Calculated properties

Compound, Space group, Case, Method, Remark, Result, experiment
TiGe, F-43m, -, DFT-LDA, -, calculated band-gap energy 0.2 eV, -
α-cristobalite silica, -, "+3.6% (001) biaxial strain, out-of-plane dimension fixed", revPBE+D3(BJ), -, ΔE vs. the undeformed cell 7.569 meV/atom; ⟨σ∥⟩ (tension positive) 2.353 GPa, -
InGaAl3P5, Imm2, "+2.4% biaxial strain in the (010) plane, other dimensions held", GGA-PBEsol, -, average nearest-neighbor distance ⟨dNN⟩ 2.418 angstrom; shortest In–neighbor distance in the first coordination shell 2.543 angstrom; d_max from In to its first coordination shell 2.557 angstrom, -
Cr2Cu3Li8O10, P1, -, PBE+U, -, largest local magnetic moment (spin contribution) 2.910 μB, -
Al3Ga3In2N8, Pm, -1% biaxial strain parallel to (001), HSE06@PBE, -, calculated band-gap energy 2.2 eV, -
NbTa2N3, R32, +0.8% biaxial strain parallel to (10-10), GGA-PBEsol, -, ΔE vs. the undeformed cell 3.192 meV/atom; ⟨σ∥⟩ (tension positive) 6.130 GPa, -
CaSnCdO3, P4mm, on the lattice of CaSnZnO3, rev-vdW-DF2, -, "near-Fermi-level density of states (DOS, window half-width ≈ 0.4 eV) 0.093 states/eV per atom", -
Al3P2As, P3m1, -3.6% biaxial strain parallel to (0001), HSE06@PBE, -, calculated lowest direct bandgap 3.009 eV, -
WSiGe, P3212, "ε = +1.5% along [0001], all other strain components zero", r2SCAN+D3(BJ)-ATM, -, "ΔE vs. the undeformed cell 3.903 meV/atom; uniaxial stress (+ tensile, − compressive) 5.800 GPa", -
SnZr2Pb3O9, Pm, -, MACE-MPA-0 (machine-learned potential), -, E_f -2.2 eV atom⁻¹, -
Al2IrLi, Fm-3m, -, GGA-PBEsol, -, cell length a 5.993 angstrom; density 7.812 g/cc; average nearest-neighbor distance ⟨dNN⟩ 2.595 angstrom, a = 6.006 Å (diffraction)
indium oxide, P3121, +1% biaxial strain parallel to (11-20), r²SCAN, -, cell length a 5.393 angstrom; c lattice constant 7.463 angstrom; density 7.429 g/cc; average nearest-neighbor distance ⟨dNN⟩ 2.136 angstrom; shortest O–neighbor distance in the first coordination shell 2.118 angstrom; d_max from O to its first coordination shell 2.276 angstrom, "unstrained In2O3 (cubic bixbyite, Ia-3): density = 7.17 g/cm³ (298 K)"
AlGaInP3, P3m1, -, GGA-PBEsol, -, hole effective mass (harmonic mean over directions) 0.252 mₑ, -
InSc5N6, P2/m, -, GGA-PBE, -, bulk modulus B 192 GPa, -
hafnium tetrachloride, P2/c, "+1.5% (001) biaxial strain, out-of-plane dimension fixed", PBE0@PBE, -, calculated band-gap energy 6.3 eV, -
VMn3GeO7, P63, -, PBE+U, -, cell length a 8.262 angstrom; c lattice constant 4.982 angstrom, -
Na2LiAg2F5, Imm2, at 12 GPa, PET-OMat-S (machine-learned potential), -, cell volume per atom 11 Å³/atom, -
SnSi3Ge4, Amm2, -2% biaxial strain parallel to (010), GFN1-xTB (tight binding), -, cell volume per atom 24 Å³/atom, -
B1 aluminum antimonide, -, -, DFT-LDA, doubtful, total energy with respect to the I-4m2 structure -51.01 meV/atom, -
MgGaAlO4, Imma, -, AM05, -, calculated band-gap energy 3.9 eV, -
MoTaS4, P-6m2, +0.75% biaxial strain parallel to (0001), rev-vdW-DF2, -, cell length a 3.271 angstrom; c lattice constant 12.21 angstrom; density 5.948 g/cc; average nearest-neighbor distance ⟨dNN⟩ 2.449 angstrom; shortest Ta–neighbor distance in the first coordination shell 2.465 angstrom; d_max from Ta to its first coordination shell 2.465 angstrom, -
SnHfCa2O6, P4/mmm, -, MACE-MPA-0 (machine-learned potential), -, E_f -2.8 eV atom⁻¹, -
PtSTe, P3m1, -, PBE+D3(BJ), -, "near-Fermi-level density of states (DOS, window half-width ≈ 0.2 eV) 0.264 states/eV per atom; average electron speed at the Fermi level 4.874 10⁵ m/s", -
ZrHfSr2O6, P4/mmm, -, DFT-LDA, -, E_f -3.8 eV atom⁻¹, -
CeLi2As2, P-3m1, -, GGA-PBE, -, calculated lowest direct bandgap 0.662 eV, -
Y2Sc2GaN5, R3m, -2% biaxial strain in the (0001) plane, GGA-PBEsol, -, cell volume per atom 12 Å³/atom, -
LaPbAlTiO6, P4/nmm, -, SCAN, -, hole effective mass (harmonic mean over directions) 0.971 mₑ, -
LuYO3, P3m1, P3m1 atomic arrangement with 17% mixed pairs, GGA-PBE, -, cell volume per atom 13 Å³/atom, -
PIrO3, P4mm, external pressure of 5 GPa, RPBE, -, "near-Fermi-level density of states (DOS, window half-width ≈ 0.2 eV) 0.506 states/eV per atom", -
Al2NiTi, I4/mmm, "ε = +4.5% along [001], all other strain components zero", BLYP, -, magnetization M 0.3 μ_B/atom, -
AlNi2Sb, P4mm, +1.5% biaxial strain parallel to (100), GGA-PBE, doubtful, ΔE vs. the undeformed cell 2.640 meV/atom, -
GST124, R-3m, -1% uniaxial strain parallel to [1-100], GGA-PBEsol, -, cell volume per atom 29 Å³/atom, -